Simulation summary

According to GGA-PBE, Ge2Sb2S2Te3 (Cm) (pressurized to 4 GPa) (remark: doubtful: the gap is so narrow that the bands may be crossed or inverted) has a theoretical smallest direct gap of 0.351 eV.
According to r²SCAN, ordered Hf1.5Ti1.5N2O3 (Cm) ((001) in-plane biaxial strain of +2.4%) has a theoretical smallest direct gap of 2.421 eV.
At the LDA level, 3R-WSe2 shows a theoretical smallest direct gap of 1.472 eV. Experimentally, WSe2 (P63/mmc) has a smallest direct gap of 1.69 eV (as the energy of the A exciton, extrapolated to 0 K, by reflectance contrast spectroscopy, on a flake 20 nm thick).
At the GW (G0W0@PBE) level, ordered ZnS0.75Se0.25 (P3m1) shows a theoretical smallest direct gap of 2.748 eV.
At the GW (G0W0@PBE) level, Hf2SnPtS8 (P2/m) shows a theoretical smallest direct gap of 1.480 eV.
According to HSE06@PBE, ordered Sr0.5Ba0.5F2 (P4/mmm) has a theoretical smallest direct gap of 8.877 eV.
At the PBE+D3(BJ) level, GaB3N3P (Pmm2) shows a theoretical smallest direct gap of 1.543 eV.
At the B3LYP level, CuAuGa2Se4 (I-4) (on the lattice of CuAgGa2Se4) shows a theoretical smallest direct gap of 1.102 eV.